First-principles data

formula  symmetry  system  method  remark  result  experiment
CaNi$_{2}$Si  No. 194  (10$\bar{1}$0) face, 6.8 Å thick  DFT-PBE  -  WF 3.50 eV  -
Ag$_{2}$InSn  No. 123  -  DFT-PBEsol  -  length of lattice vector a 4.382 angstrom; c-axis lattice parameter 4.240 angstrom  -
rhodium germanide  No. 186  -  DFT-PBE  -  E$_{form}$ 0.00 eV/atom  RhGe (Pnma): formation enthalpy -110 kJ/mol (by direct synthesis calorimetry)
W$_{2}$Ge$_{3}$  No. 139  neutral Ge-site vacancy (14-fold site), germanium-rich, 25 atoms/cell  PW91  doubtful: it includes the strain energy of another functional's geometry  formation energy 1.18 eV  -
TaCuAl$_{10}$  No. 2  neutral Al-site vacancy (next to 9 Al and 3 Cu), 36-atom host supercell  DFT-PBE  -  average DOS within approximately ±0.4 eV of the Fermi level 0.390 states/eV per atom  -
LiAuAsCl  Pmmn  neutral Au-on-Cl antisite, 32-atom cell, from the pure elements  DFT-PBEsol  doubtful  formation energy 3.02 eV  -
Y$_{3}$HoN$_{4}$  No. 221  -  AM05+U  doubtful: the run may have ended in a false, metastable or unconverged electronic or spin state  magnetic moment 0.50 Bohr magnetons per atom  -
Ga5AlP4As2  P3m1  neutral Ga-on-P antisite (site 4 of 4), 36-atom cell, from the pure elements  PW91  doubtful: it includes the strain energy of another functional's geometry  formation energy 1.45 eV  -
B2 TiRu  No. 221  (110) face, 10.8 Å thick  DFT-r2SCAN  -  mean nearest-neighbour (NN) spacing 2.603 angstrom; film thickness (nucleus to nucleus) 8.710 angstrom; shortest interatomic distance 2.526 angstrom  -
ordered Ge$_{0.25}$Si$_{0.75}$  No. 156  substitutional Ga on the Si site (next to 1 Ge and 3 Si), sublattice concentration 1/27  DFT (LDA)  -  length of lattice vector a 3.842 angstrom; c-axis lattice parameter 6.375 angstrom; average distance from the dopant site to its 4 nearest neighbors 2.392 angstrom; relative change in volume per atom 0.338 %  -
MgAs$_{2}$O$_{6}$  No. 136  (100) face, 6.7 Å thick  DFT-PBEsol  -  electron affinity 6.20 eV  -
fcc indium  -  substitutional Cd impurity, sublattice concentration 1/27  DFT-PBEsol  -  length of lattice vector a 4.663 angstrom; average distance from the dopant site to its 12 nearest neighbors 3.279 angstrom; relative change in volume per atom -0.357 %  -
Ge$_{2}$Sn  No. 164  neutral Ge-site vacancy (next to 4 Ge), tin-rich, 24 atoms/cell  DFT-PBE  -  formation energy 2.02 eV  -
TlSe-type thallium indium disulfide  -  (100) face, 7.7 Å thick  r2SCAN+rVV10  -  calculated band-gap energy 1.66 eV  bulk TlInS2 (layered, C2/c): band gap 2.28 eV (fundamental absorption edge)
anatase titanium dioxide  -  (110) face, 6.7 Å thick  DFT-PBE  doubtful: it includes the strain energy of another functional's geometry  surface energy 1.21 J/m²  TiO2 (anatase, I41/amd): mean surface energy 0.7 J/m²
NiPt  -  film, in (110) orientation,, approx. thickness: 8 Å, orientation: {100} (parent cubic basis), substitution: Au for outermost Pt  DFT (LDA)  -  calculated band-gap energy 0.00 eV  -
NiSb$_{2}$O$_{4}$  No. 135  neutral Ni-site vacancy, 28-atom host supercell  DFT (LDA)  not the ground state  total spin moment per cell 4 μB; largest local magnetic moment (spin contribution) 1.436 μB  -
HgGaAlO4  R3m  -  DFT-PBEsol  -  incompressibility 170 GPa  -
Ta$_{3}$Ge$_{2}$Si$_{4}$  No. 5  (001) face, 20.0 Å thick  DFT-PBE  -  WF 4.32 eV  -
CdHgZnTe$_{3}$  No. 44  -  PET-OMat-S (machine-learned potential)  -  average volume per atom 34.1 Å³ per atom  -
BeZn3S4  P-43m  -  PBE+U  -  effective mass of electrons 0.22 mₑ  -
ordered Sc$_{2}$Al$_{0.5}$Ga$_{0.5}$YN$_{4}$  No. 69  -  SCAN  -  harmonic mean of the directional hole effective masses 0.407 mₑ  -
ordered PtNiGe$_{0.5}$Si$_{0.5}$  No. 156  (11$\bar{2}$0) face, 7.8 Å thick  DFT-PBEsol  -  surface energy 1.80 J/m²  -
TaSTe  No. 160  two-dimensional (2D) nanosheet, 1L  DFT-r2SCAN  doubtful  WF 4.15 eV  -
TaRhTe$_{4}$  No. 31  -  PBE+D3(BJ)  -  E$_{form}$ -0.40 eV/atom  -
NaCl-type tin selenide  -  (110) face, 6.3 Å thick  DFT-PBE  doubtful: it includes the strain energy of another functional's geometry  surface energy 0.43 J/m²  -
zinc-blende ZnSe  F-43m  Ga substituting for Zn, 1 in 16  MACE-MPA-0 (machine-learned potential)  -  substitution energy E$_{sub}$ 0.69 eV  -
SbVSe$_{4}$  No. 10  two-dimensional (2D) nanosheet, 1L  PBE+D3(BJ)  doubtful  magnetic moment 0.19 Bohr magnetons per atom  -
In3Al2PAs4  Cm  Cd substituting for Al (site 2 of 2), 1 in 6  DFT-PBEsol  -  length of lattice vector a 7.237 angstrom; unit-cell edge length b 4.182 angstrom; c-axis lattice parameter 17.16 angstrom; average distance from the dopant site to its 4 nearest neighbors 2.622 angstrom; relative change in volume per atom 0.985 %  -
GeSiN$_{2}$O  No. 9  (010) face, 11.3 Å thick  MACE-MPA-0 (machine-learned potential)  -  surface energy 1.68 J/m²  -
germanium dioxide  -  film, in (001) orientation,, approx. thickness 9 Å, Se instead of the outermost O  DFT-PBE  -  IP 6.32 eV  -
Cd3ZnS3Se  Ima2  neutral S-on-Se antisite, 32-atom cell, from the pure elements  DFT-PBEsol  -  formation energy -0.23 eV  -